Simulation summary

Task: estimate the r²SCAN+SOC result for CdLiNa2Cl5 (Cmc21, #36).
Answer: valence-band spin splitting 0.00 meV and magnitude of the conduction-band spin splitting 0.00 meV

Task: estimate the r²SCAN+rVV10 result for BiAg2RbBr6 (R3, #146).
Answer: E_above_hull 35 meV per atom, cohesion energy 2.75 eV atom⁻¹, theoretical density 5.16 g cm⁻³ and energy of formation including the spin-orbit interaction -0.848 eV atom⁻¹

Q: What does r2SCAN give for Sc2Mg5Zr (Amm2)?
A: The electric field gradient Vzz at Zr is -4.07 ×10²¹ V/m², the (Vxx − Vyy)/Vzz at the Zr site is 0.65, the magnitude of the Zr quadrupole coupling constant is 17.3 MHz and the max. NQR freq. (Zr) is 4.86 MHz.

Experiment gives LiP (P21/c) a volume of 15.58 Å³/atom (diffraction).
Q: What does r2SCAN give for LiP (P212121, #19)?
A: The cell volume per atom is 16 Å^3/atom.

Q: What does r2SCAN give for ZnGeAsP (I212121, #24)?
A: The second-order elastic constant C11 is 121 GPa, the second-order elastic constant C12 is 53.4 GPa, the second-order elastic constant C13 is 54.6 GPa, the second-order elastic constant C22 is 123 GPa, the second-order elastic constant C23 is 54.6 GPa and the second-order elastic constant C33 is 122 GPa.

Q: What does r2SCAN give for paracostibite (CoSbS)?
A: The electric field gradient Vzz at Co is -2.83 ×10²¹ V/m², the (Vxx − Vyy)/Vzz at the Co site is 0.63, the magnitude of the Co quadrupole coupling constant is 28.8 MHz, the max. NQR freq. (Co) is 5.91 MHz, the electric field gradient Vzz at Sb is 36.0 ×10²¹ V/m² and the (Vxx − Vyy)/Vzz at the Sb site is 0.13.

Q: What does r2SCAN give for Zn4WHf (F-43m, #216)?
A: The average QTAIM charge of Hf is 1.46 e, the average QTAIM charge of W is -0.35 e and the average QTAIM charge of Zn is -0.28 e.

Q: What does r2SCAN give for AlWNb6 (Amm2, #38)?
A: The spectral position of the reflectivity minimum is 400 nm and the reflectance at the dip minimum is 51 %.

Q: What does r2SCAN give for Cu3Ni (P-6m2, #187)?
A: The distance between nearest copper atoms is 2.50 Å and the distance between nearest nickel atoms is 2.50 Å.

Task: estimate the r²SCAN shifted to the HSE06 gap result for Ag2TiSiO5 (P4/nmm).
Answer: ordinary refractive index at 589 nm 1.99 and c-axis refractive index at 589 nm 2.13

Task: estimate the r2SCAN result for NpMgCa2O6 (P21/c, #14).
Answer: modulus of the Np atomic spin moment with SO coupling 0.94 Bohr magnetons and net spin moment μS from a spin-orbit calculation 0.95 μB per formula unit

In the lab, CdO (Fm-3m) shows a density of 8.15 g/cm³ (293 K, crystalline) and a bulk modulus of 140 GPa.
Task: estimate the r2SCAN result for wurtzite CdO (P63mc, #186).
Answer: shear elastic modulus 15.3 GPa, Young modulus 43.7 GPa, Poisson ratio (ν) 0.43, theoretical density 6.56 g cm⁻³, bulk modulus of elasticity 91.8 GPa and elastic anisotropy index Aᵁ 0.75